tetragonal Fe<sub>2</sub>SrBaO<sub>6</sub> (P4/mmm) was studied in hybrid DFT (HSE06), where its largest spin moment on one atom equals 3.735 μB.
tetragonal AgGdOSe (P4/nmm) (lattice fixed to that of LaAgOSe) was studied in PBEsol+SOC, where its largest spin moment on one atom equals 6.729 μB and its largest orbital moment on one atom, in size equals 0.028 μB.
Experiment gives unstrained CuMnO2 (triclinic low-temperature crednerite (C-1 setting), P-1) an ordered moment of 3.03 μB (for Mn, 4 K, neutron powder diffraction). Within DFT (r2SCAN), CuMnO2 (P-1) (+2% biaxial strain in the (001) plane, other dimensions held) is found to have a largest spin moment on one atom of 3.733 μB, an energy relative to the unstrained cell of 6.495 meV/atom and a mean in-plane stress, positive in tension of 4.795 GPa.
Within hybrid DFT (HSE06), tetragonal Cr<sub>2</sub>Sc<sub>2</sub>Ba<sub>3</sub>As<sub>2</sub>O<sub>5</sub> (I4/mmm) is found to have a largest spin moment on one atom of 3.499 μB.